Simulation summary

cubic K$_4$HgGa$_{12}$Sb$_4$P$_6$ (#217) | HSE06 | calculated least direct gap 1.75 eV
orthorhombic In$_3$As$_2$P (#44) | HSE06 | calculated least direct gap 0.72 eV [measured: In3As2P (alloy, F-43m): band gap = 0.7 eV (0 K, transmission edge and photoluminescence)]
monoclinic Pb$_2$Te$_7$O$_{16}$ (#5) | PBE0 | calculated least direct gap 4.85 eV | calculated band gap with spin-orbit coupling 4.66 eV | density 5.84 g/cm³ | energy above competing phases 48 meV/atom
orthorhombic Be$_8$GeSi$_2$As$_2$Se$_7$ (#31) | HSE06 | calculated least direct gap 1.55 eV
cubic Hf$_3$Ni$_3$Sb$_4$ (#220) | HSE06 | calculated least direct gap 0.99 eV | calculated band gap with spin-orbit coupling 0.71 eV
Ba3Lu4O9 (R32) | HSE06 | calculated least direct gap 4.70 eV | calculated band gap with spin-orbit coupling 4.66 eV [measured: Ba3Lu4O9 (R3): band gap = 5.64 eV (powder, diffuse reflectance)]
rhombohedral TiGe$_2$N$_4$ (#166) | HSE06+D3 | calculated least direct gap 2.72 eV | density 5.43 g/cm³ | energy above competing phases 82 meV/atom
trigonal LuAl$_4$C$_3$N (#156) | HSE06 | calculated least direct gap 2.13 eV
cubic Cs$_2$Ge$_2$Te$_5$ (#198) | HSE06 | calculated least direct gap 1.48 eV
orthorhombic Bi$_2$ThO$_4$F$_2$ (#63) | HSE06 | calculated least direct gap 4.20 eV | density 9.17 g/cm³ | energy above competing phases 37 meV/atom
orthorhombic NaCaBrCl$_4$ (#62) | HSEsol | calculated least direct gap 3.80 eV | calculated band gap with spin-orbit coupling 3.63 eV | density 2.27 g/cm³ | energy above competing phases 41 meV/atom
rhombohedral Sr$_2$HfSi$_2$O$_8$ (#166) | HSE06 | calculated least direct gap 5.08 eV
orthorhombic GeB$_3$ (#74) | HSE06 | calculated least direct gap 2.34 eV | calculated band gap with spin-orbit coupling 2.32 eV | density 4.12 g/cm³ | energy above competing phases -9 meV/atom
cubic Na$_4$Zn$_3$(AsO$_4$)$_3$Cl (#218) | HSE06 | calculated least direct gap 5.21 eV
orthorhombic Cu$_2$CdSiTe$_2$Se$_2$ (#42) | HSE06 | calculated least direct gap 1.18 eV
monoclinic HfSn$_3$O$_8$ (#10) | r²SCAN | calculated least direct gap 2.35 eV